{"formula": "tetragonal GaCd2CuTe4", "sg": "I-4", "xc": "r2SCAN", "density [g/cm³]": 5.81, "energy above competing phases [meV/atom]": 13, "cohesive energy [eV/atom]": 2.69}
{"formula": "YHf2N3", "sg": "P-3m1", "case": "(10-13) surface", "xc": "PBEsol", "work function [eV]": 2.46}
{"formula": "triclinic NiGe2Te2O12", "sg": "P-1", "xc": "r2SCAN+U", "remark": "the magnetic order is undecided", "largest atomic moment [μB]": 1.21, "magnetisation [T]": 0.00, "lead of parallel spins over the best other order [meV per magnetic atom]": 0.5}
{"formula": "orthorhombic ordered Sb2Se1.5S1.5", "sg": "Pmc21", "case": "Ti substituting for Sb", "xc": "the study of a defect (r2SCAN+rVV10, against HSE06's band edges)", "defect's formation energy in mid-gap, under the growth that favours it [eV]": 0.92}
{"formula": "Na3AlAs2", "sg": "Ibam", "case": "(121) surface", "xc": "r2SCAN", "surface energy [J/m2]": 0.41}
{"formula": "beta′-molybdic oxide(012) surface", "sg": "P21/c", "xc": "r2SCAN+U+rVV10", "surface energy [J/m2]": 0.63}
{"formula": "monoclinic In2Cs2Sb3", "sg": "P21/c", "case": "N interstitial", "xc": "r2SCAN+rVV10, against HSE06's band edges", "defect's donor level, below the conduction-band bottom [eV]": 1.30, "defect's acceptor level, above the valence-band top [eV]": 0.64}
{"formula": "tetragonal B16As8P7N(101) surface", "sg": "I-4", "xc": "r2SCAN", "remark": "may be polar", "surface energy [J/m2]": 2.00}
{"formula": "hafnium lead carbide MAX phase(0001) surface", "case": "slab: large", "xc": "RPBE", "adsorption energy of F by RPBE [eV]": -2.63}
{"formula": "tetragonal Sn8Zn4Cd3WSb16", "sg": "I-4", "xc": "r2SCAN+rVV10", "volume [Å³/atom]": 32.5}
{"formula": "yttrium hypocarbide electride", "case": "compare: elements", "xc": "PBEsol", "volume in PBEsol [Å³ per atom]": 22.30, "formation energy in PBEsol [eV per atom]": -0.331, "largest moment on an atom in PBEsol [μB]": 0.04, "observed": "volume 22.71 Å³/atom (diffraction)"}
{"formula": "orthorhombic GaYBa2Te5", "sg": "Cmc21", "xc": "r2SCAN+rVV10", "energy of formation [eV/atom]": -1.55}
{"formula": "orthorhombic Nb2Ti3B6", "sg": "Cmmm", "xc": "PBEsol", "shear modulus [GPa]": 212, "Young's modulus [GPa]": 498}
{"formula": "orthorhombic CuNiFeGe2", "sg": "Pmma", "xc": "r2SCAN", "shear modulus [GPa]": 74, "Young's modulus [GPa]": 189}
{"formula": "orthorhombic Cu2Mg2Ca(131) surface", "sg": "Cmmm", "xc": "r2SCAN", "work function [eV]": 3.42}
{"formula": "hexagonal CuKTe(11-24) surface", "sg": "P63/mmc", "xc": "r2SCAN", "ionization energy [eV]": 3.65}
{"formula": "HfZr4N4", "sg": "I4/m", "case": "(001) surface", "xc": "the study of adsorption in HSE06+D4 (starting from r2SCAN's structures)", "adsorption energy of H by HSE06+D4 [eV]": -0.80}
{"formula": "trigonal MgAl2S4 (magnesium thioaluminate)", "sg": "P-3m1", "xc": "r2SCAN+rVV10", "density [g/cm³]": 2.39, "energy above competing phases [meV/atom]": 36, "cohesive energy [eV/atom]": 4.46}
{"formula": "KLiF2", "sg": "C2/c", "xc": "r2SCAN+rVV10", "theoretical band gap [eV]": 7.36}
{"formula": "CuHg2Te3", "sg": "Imm2", "case": "(010) surface", "xc": "r2SCAN", "adsorption energy of H by r2SCAN [eV]": 0.03, "adsorption energy of CH3 by r2SCAN [eV]": 0.60, "adsorption energy of H less that of CH3 by r2SCAN [eV]": -0.56}
{"formula": "rhombohedral Mg3TeO6 (magnesium orthotellurate)", "sg": "R3", "xc": "r2SCAN", "electronic permittivity by r2SCAN": 3.23}
{"formula": "tetragonal ScLa2Si2(221) surface", "sg": "P4/mbm", "xc": "r2SCAN+rVV10", "work function [eV]": 3.07}
{"formula": "Ta5GeSi2", "sg": "I4/mcm", "case": "(112) surface", "xc": "r2SCAN", "surface energy [J/m2]": 2.33}
{"formula": "CaCoGe2O6", "sg": "C2/c", "case": "ion: Li, by: interstitial, directions: 1", "xc": "a search for hops corrected in HSE06 (with a learned potential, which alone relaxed some or all structures)", "migration barrier for interstitial Li along the easiest path, by HSE06 [eV]": 0.692}
{"formula": "B2 AlIr", "xc": "r2SCAN", "energy of formation [eV/atom]": -1.04, "observed": "formation enthalpy -185 kJ/mol, or -0.961 eV per atom (give or take 0.018, by direct synthesis calorimetry)"}
{"formula": "hexagonal SrLiP", "sg": "P63/mmc", "xc": "HSE06", "theoretical band gap [eV]": 2.07}
{"formula": "Sc2Ta3Ge4", "sg": "P21/c", "xc": "r2SCAN", "bulk modulus [GPa]": 139}
{"formula": "monoclinic InAuPd4", "sg": "C2/m", "xc": "r2SCAN+rVV10", "bulk modulus [GPa]": 174}
{"formula": "CuAu-I ordered InGaAs2", "sg": "P-4m2", "xc": "r2SCAN+rVV10", "shear modulus [GPa]": 36, "Young's modulus [GPa]": 91}
{"formula": "tetragonal AlBa3O5", "sg": "I4/mcm", "xc": "r2SCAN+rVV10", "net moment [μB/atom]": 0.11}
{"formula": "monoclinic Al19Ir6", "sg": "C2/m", "xc": "r2SCAN", "volume [Å³/atom]": 15.8}
{"formula": "monoclinic FeKPO4", "sg": "P21/c", "xc": "r2SCAN+U", "density [g/cm³]": 3.06, "energy above competing phases [meV/atom]": -30}